Task: estimate the MACE-MPA-0 (machine-learned potential) result for InPS4 (space group I-4, #82) (uniaxial strain ∥ [100]: +1%).
Answer: volume 26 Å³ per atom
As measured, unstrained InPS4 (I-4) has a volume of 23.87 Å³/atom (diffraction).

Task: estimate the DFT (PBEsol) result for Ta3VO10 (space group Pm, #6) (under an applied pressure of 20 GPa).
Answer: volume 12 Å³ per atom

Task: estimate the DFT (PBEsol) result for HfSiC2 (space group P3m1, #156).
Answer: volume 13 Å³ per atom

Task: estimate the DFT (PBE) result for SrAl2HfO6 (space group P4/mmm, #123).
Answer: volume 10 Å³ per atom

Q: What does DFT (PBE) give for CdZnSSe (space group Pmm2, #25)?
A: The volume is 25 Å³ per atom.

Q: What does DFT (PBEsol) give for NbWAl10 (space group P312, #149)?
A: The volume is 16 Å³ per atom.

Q: What does DFT (PBEsol) give for MgFeO2 (space group R-3m, #166) ((0001) biaxial strain, ε = -0.8%)?
A: The volume is 9 Å³ per atom.

Task: estimate the DFT (PBE) result for Pb3HgTe4 (space group R-3m, #166).
Answer: volume 34 Å³ per atom

Q: What does SevenNet-0 (machine-learned potential) give for Pb2ZrRuO6 (space group C2/m, #12)?
A: The volume is 14 Å³ per atom.

Q: What does DFT (PBEsol) give for BaSb2 (space group C2/m)?
A: The volume is 35 Å³ per atom.
Experiment gives BaSb2 (P21/m) a volume of 35.13 Å³/atom (diffraction).

Q: What does DFT (PBE) give for VN (space group P6_3/mmc, #194) ((0001) biaxial strain, ε = +1%)?
A: The volume is 9 Å³ per atom.
Experimentally, unstrained VN (Fm-3m) has a volume of 8.77 Å³/atom (diffraction).

Task: estimate the PET-OMAD-S (machine-learned potential) result for beta-tridymite SiO2 (space group P63/mmc) (+1.2% uniaxial strain along [11-20]).
Answer: volume 17 Å³ per atom
Measurements on unstrained SiO2 (P63/mmc) find a volume of 15.23 Å³/atom (diffraction).